DFT results

r2SCAN+SOC predicts that SrCa4Ag2 (space group P2_1/m) has an atomic volume of 34.4 Å^3/atom.
PET-OMAD-S (machine-learned potential) gives Sc8RuCu2 (space group C2/m) an atomic volume of 19.5 Å^3/atom.
r2SCAN+rVV10 gives NiCu4 (space group I4/m) an atomic volume of 11.0 Å^3/atom.
DFT (PBEsol) predicts that HgZnSTe (space group Cm) has an atomic volume of 26.4 Å^3/atom.
r2SCAN+rVV10 predicts that TaNi2Al5 (space group I4/mmm) has an atomic volume of 13.7 Å^3/atom.
MACE-MPA-0 (machine-learned potential) predicts that NaRuO3 (space group C2/m) (remark: doubtful: it relaxed to a cell whose proportions differ from the given one's by over 8%) has an atomic volume of 13.5 Å^3/atom.
DFT (r2SCAN) predicts that K2CN2 (space group C2/m) has an atomic volume of 17.9 Å^3/atom.
DFT (PBEsol) gives Ag2MnCr2S6 (space group C2/m) an atomic volume of 19.7 Å^3/atom.
DFT (r2SCAN) gives Mg2Hg8SeS7Te2 (space group C2) an atomic volume of 27.4 Å^3/atom.
PET-MAD-S 1.6 (machine-learned potential) gives SrTaIr (space group P4/nmm) an atomic volume of 25.6 Å^3/atom.
rev-vdW-DF2 predicts that Hf2Zr2Se4Te3S (space group Cm) has an atomic volume of 26.8 Å^3/atom.
DFT (PBEsol) gives Ta5Cr (space group C2/m) an atomic volume of 16.6 Å^3/atom.
DFT (r2SCAN) gives V3C (space group Pmmn) an atomic volume of 11.5 Å^3/atom.
EAM (force field) predicts that MgPt4Ni3Pd (space group Fmm2) has an atomic volume of 14.1 Å^3/atom.
HSE03 predicts that MgNb2C (space group Cm) has an atomic volume of 15.8 Å^3/atom.
Experimentally, AgSbS2 (C2/c) has a volume of 23.17 Å³/atom (diffraction). hybrid DFT (HSE06) gives AgSbS2 (space group Pnma) an atomic volume of 24.1 Å^3/atom.
DFT (r2SCAN) predicts that Sr5CaNi3Si9 (space group Amm2) has an atomic volume of 21.5 Å^3/atom.
DFT (PBEsol) gives BaSrBiAt (space group R3m) an atomic volume of 43.4 Å^3/atom.
DFT (PBEsol) gives Ca2Cu (space group Pnma) an atomic volume of 29.2 Å^3/atom.
Measurements on ScNiSi (Pnma) find a volume of 14.81 Å³/atom (diffraction). PET-OMat-S (machine-learned potential) predicts that ScNiSi (space group Imma) has an atomic volume of 14.2 Å^3/atom.
r2SCAN+SOC predicts that Ru3GaAl2 (space group Cmmm) has an atomic volume of 13.3 Å^3/atom.
Experimentally, TiO2 (P42/mnm) has a volume of 10.38 Å³/atom (diffraction). DFT (r2SCAN) gives rutile (TiO2) an atomic volume of 10.4 Å^3/atom.
DFT (PBEsol) gives AuCu2NiSn2 (space group C2/m) an atomic volume of 16.0 Å^3/atom.
hybrid DFT (HSE06) predicts that Rb2TiCl4Br2 (space group I4/mmm) has an atomic volume of 31.0 Å^3/atom.
DFT (PBEsol) predicts that ScNiP (space group Pnma) has an atomic volume of 13.6 Å^3/atom.
Stillinger-Weber (force field) predicts that CdHg3SeS3 (space group R3m) has an atomic volume of 25.8 Å^3/atom.
DFT (r2SCAN) gives AgCoTe2 (space group R-3m) an atomic volume of 24.9 Å^3/atom.
DFT (r2SCAN) predicts that RbCa2Cl5 (space group Immm) has an atomic volume of 27.2 Å^3/atom.
DFT (PBEsol) gives Cr2Rh2C (space group R-3m) an atomic volume of 11.0 Å^3/atom.
DFT (r2SCAN) gives Hf4Zr8Ag3Au (space group I4/mmm) an atomic volume of 21.3 Å^3/atom.
SOGGA11 predicts that Ba6Se5 (space group C2/m) has an atomic volume of 40.3 Å^3/atom.
SevenNet-l3i5 (machine-learned potential) gives Ta6FeAl2 (space group P-62m) an atomic volume of 17.2 Å^3/atom.